Task: estimate the r2SCAN+D3(BJ) result for Ba2AlInO5 (space group Fmm2).
Answer: mean electronic relative permittivity 3.931 and long-wavelength refractive index (mean over directions) 1.983

Task: estimate the DFT (PBEsol) result for Ga2AlBP4 (space group R3m) (-2.25% biaxial strain in the (11-20) plane) (remark: doubtful).
Answer: mean electronic relative permittivity 10.17 and long-wavelength refractive index (mean over directions) 3.189

Q: What does DFT (PBEsol) give for Cd2Zn2S3Se (space group R3m) (remark: doubtful)?
A: The mean electronic relative permittivity is 6.644, the mean lattice thermal conductivity at 300 K is 8.493 W/(m K), the lattice thermal conductivity across the c axis at 300 K is 9.148 W/(m K), the lattice thermal conductivity along the c axis at 300 K is 7.182 W/(m K), the mean lattice thermal conductivity at 300 K with a single isotope of each element is 8.820 W/(m K) and the long-wavelength refractive index (mean over directions) is 2.578.

Q: What does DFT (r2SCAN) give for K2Na2ZrS3Se (space group Cm) (remark: doubtful: the cells may differ in a second way, such as a distortion that only some of them made, so their differences needn't come from the stated change)?
A: The mean electronic relative permittivity is 2.866.

Task: estimate the DFT (LDA) result for rutile titania (space group P4_2/mnm).
Answer: mean electronic relative permittivity 8.153, long-wavelength refractive index (mean over directions) 2.855 and birefringence (extraordinary less ordinary index) 0.241
When it is measured, the electronic permittivity is 6.34 (average over crystal directions), the refractive index is 2.6 (rutile, single crystal, at 1000 nm) and the size of the birefringence is 0.287 (rutile, visible).

Q: What does DFT (PBEsol) give for GaAl2P2Sb (space group I-4m2) (remark: doubtful)?
A: The mean electronic relative permittivity is 10.96, the mean lattice thermal conductivity at 300 K is 22.89 W/(m K), the lattice thermal conductivity across the c axis at 300 K is 26.61 W/(m K), the mean lattice thermal conductivity at 300 K with a single isotope of each element is 23.45 W/(m K) and the long-wavelength refractive index (mean over directions) is 3.311.

Q: What does DFT (PBEsol) give for Be3HgTe4 (space group P-43m) (remark: doubtful)?
A: The mean electronic relative permittivity is 9.239 and the long-wavelength refractive index (mean over directions) is 3.040.

Q: What does HLE16 give for Rb2NbSeCl5 (space group I4mm) (at 4 GPa)?
A: The mean electronic relative permittivity is 3.548 and the long-wavelength refractive index (mean over directions) is 1.884.

Task: estimate the r2SCAN+D3(BJ)-ATM result for KHCl2 (space group C2/c).
Answer: mean electronic relative permittivity 2.274 and long-wavelength refractive index (mean over directions) 1.508

Task: estimate the r2SCAN+D4 result for Ba3ZnO4 (space group R-3c).
Answer: mean electronic relative permittivity 3.986, long-wavelength refractive index (mean over directions) 1.997 and birefringence (extraordinary less ordinary index) -0.036

Task: estimate the DFT (PBEsol) result for LaBiAl2O6 (space group Imm2).
Answer: mean electronic relative permittivity 5.752 and long-wavelength refractive index (mean over directions) 2.398

Task: estimate the r2SCAN+D3(BJ) result for Ca2Sn3O8 (space group C2/m) (-1% uniaxial strain along [010]).
Answer: mean electronic relative permittivity 3.435 and long-wavelength refractive index (mean over directions) 1.853

Q: What does DFT (PBEsol) give for RbCdIrBr4Cl2 (space group C2)?
A: The mean electronic relative permittivity is 3.593 and the long-wavelength refractive index (mean over directions) is 1.895.

Q: What does DFT (r2SCAN) give for Ca3SrTa2O9 (space group P63/m)?
A: The mean electronic relative permittivity is 3.391, the long-wavelength refractive index (mean over directions) is 1.842 and the birefringence (extraordinary less ordinary index) is -0.121.

Task: estimate the DFT (r2SCAN) result for Rb3ClIBr (space group Imm2).
Answer: mean electronic relative permittivity 2.446 and long-wavelength refractive index (mean over directions) 1.564

Q: What does BLYP give for NaIn2Cl3 (space group Immm) (remark: doubtful: it relaxed to a cell whose proportions differ from the given one's by over 8%)?
A: The mean electronic relative permittivity is 3.867 and the long-wavelength refractive index (mean over directions) is 1.966.